DFT-PBE predicts that In2ScYN4 (space group C2, #5) has an electron effective mass of 0.13 mₑ. DFT-PBEsol gives Co6MgGe6 (space group P6/mmm, #191) ((10-10) plane strained biaxially by +0.5%) a volume of 12.7 Å³/atom. Experiment gives unstrained Co6MgGe6 (P6/mmm) a volume of 13.27 Å³/atom (diffraction). DFT-PBEsol gives crednerite (MnCuO2) (shear strain of +3.6% between the [001] and [010] directions) (remark: not the ground state) a mean density of states in a window of roughly ±0.2 eV centred on E_F of 0.110 states/eV per atom, a spin polarization near E_F of 38.41 %, a maximum local spin moment of 3.630 μ_B, an E_strained − E_unstrained of 1.354 meV atom⁻¹ and a shearing stress of 1.058 GPa. In the lab, unstrained MnCuO2 (C2/m) shows an ordered moment of 3.03 μB (for Mn, 4 K, neutron powder diffraction). PBE+D3 predicts that GeSi3O8 (space group P312) (P312 order with 50% unlike pairs) (remark: doubtful: it includes the strain energy of another functional's geometry) has a formation energy per atom of -2.53 eV/atom. RPBE predicts that PbFe2BaO6 (space group P4/mmm, #123) ((001) plane strained biaxially by -0.8%) has a maximum local spin moment of 2.925 μ_B. DFT-r2SCAN predicts that a sheet of Sb2SeTe2 (+0.75% biaxial strain in its plane) (remark: doubtful) has a valence band maximum below the vacuum level of 5.67 eV. DFT-PBEsol predicts that Ge2SiN4 (space group Imma, #74) (remark: doubtful) has a hole effective mass (harmonic mean over directions) of 0.921 mₑ. DFT-PBEsol predicts that InCoMnNb (space group F-43m, #216) has a C44 of 99.15 GPa, a ν_VRH of 0.305, a longitudinal wave speed c_L in a polycrystal of 5.864 km/s, a S-wave velocity of the polycrystalline material of 3.103 km/s and a Debye temperature derived from elastic moduli of 427.9 K. RPBE predicts that Al2PtRh (space group P4/mmm, #123) has a mean density of states in a window of roughly ±0.2 eV centred on E_F of 0.391 states/eV per atom and an average Fermi velocity of 5.928 10⁵ m/s. DFT-PBE gives Fe2LaSbO6 (space group R32, #155) (using the LaSc2SbO6 cell parameters) an average distance from each atom to its closest neighbor of 2.140 Å and a ⟨d_NN⟩ (Fe site, 6-fold coordination) of 2.098 Å. DFT (LDA) predicts that Ti2TaNbO8 (space group Pnc2) has a maximum local spin moment of 0.005 μ_B. DFT-r2SCAN predicts that anatase HfO2 (space group I41/amd) (remark: doubtful: it includes the strain energy of another functional's geometry) has a formation energy per atom of -3.76 eV/atom. When HfO2 (phase not stated) is measured, the formation enthalpy is -1114 kJ/mol (298 K). DFT-PBE gives HfSiC2 (space group R3m, #160) a volume of 13.3 Å³/atom. DFT-PBE gives PtVTe4 (space group P2/m, #10) a magnetic moment per atom of 0.28 μB/atom. PET-OMat-S (machine-learned potential) predicts that GeSeO4 (space group P2/m, #10) (P = 7.5 GPa) has a volume of 10.6 Å³/atom. SevenNet-l3i5 (machine-learned potential) gives a 2D sheet of diindium tritelluride (In2Te3) (under an in-plane biaxial strain of -2%) an E_strained − E_unstrained of 4.260 meV atom⁻¹ and an average in-plane stress σ_2D (+ tensile, − compressive) of -1.088 N/m.